Computed values

compound, symmetry, system, measured, functional, remark, result
Pb5S2Se3, #12, "neutral Cu_i, 30-atom host supercell, chemical potentials taken from the elemental phases", -, mBEEF, doubtful: it includes the strain energy of another functional's geometry, defect formation energy 1.64 eV
Ti4CoPd, P4/mmm, -, -, r2SCAN+rVV10, -, electronic DOS in a window of about ±0.2 eV centered on the Fermi energy 0.663 states/eV per atom; spin polarization near EF 6.84 %; highest spin moment of any atom 1.248 μB
SnNb2O6, C2/c, "(001) surface, 8.3 Å film", -, HSE06, -, surface energy 0.63 J m⁻²
RuSb2Sr, #129, "(100) face, film 10.9 angstroms in thickness", -, r²SCAN, -, electronic DOS in a window of about ±0.2 eV centered on the Fermi energy 0.685 states/eV per atom
Au2BaSe4Si, #23, "(001) face, film 8.2 angstroms in thickness", -, r²SCAN, -, surface energy 0.28 J m⁻²
KZrTe2, -, "(11-20) film, about 8 Å thick (on the ordered crystal's own axes), with Cs for the outermost K", -, BEEF-vdW, -, electronic DOS in a window of about ±0.2 eV centered on the Fermi energy 0.586 states/eV per atom
AsRhSc, #157, "Si_As (next to 6 Rh and 3 Sc), 1 out of 9", -, r²SCAN, -, electronic DOS in a window of about ±0.4 eV centered on the Fermi energy 0.594 states/eV per atom
ZnCd5O6, P31m, -, "ZnCd5O6 (alloy, Fm-3m): optical gap = 2.88 eV (film, optical absorption)", PBEsol, -, calculated energy gap 0.00 eV
Cd4NaP3, #166, "(11-20) face, film 10.8 angstroms in thickness", -, r2SCAN+D3(BJ)+SOC, doubtful: it includes the strain energy of another functional's geometry, surface energy 0.79 J m⁻²
Bi2Si3O9, P63/m, "Ru substituting for Bi, 1 in 4", -, PBEsol, -, total spin moment per cell 1 μB; highest spin moment of any atom 0.642 μB
I6KRb2Tl3, #12, -, -, PET-OMAD-S (machine-learned potential), -, formation energy per atom -1.15 eV per atom
CoFe3Ni3Pt, #8, -, -, r²SCAN, -, total magnetic moment per atom 1.64 Bohr magnetons per atom
MgYAl, P31m, "Ge substituting for Al (next to 3 Mg and 6 Y), 1 in 9", -, revTPSS, doubtful: it includes the strain energy of another functional's geometry, substitutional energy -1.23 eV
Hg3S3Se5Zn5, #156, "Ag_Hg (next to 4 S), 1 out of 9", -, r2SCAN+rVV10, -, calculated maximum bandgap in the neighbourhood of the Fermi energy 0.704 eV; calculated gap between the highest occupied and lowest unoccupied levels 0.000 eV
Rb2SbScTe4, #10, -, -, PET-OMAD-S+D3(BJ) (machine-learned potential), -, θD^el 201.9 K
BiInMg2, #59, "(100) face, film 10.6 angstroms in thickness", -, LDA, doubtful: it includes the strain energy of another functional's geometry, surface energy 0.41 J m⁻²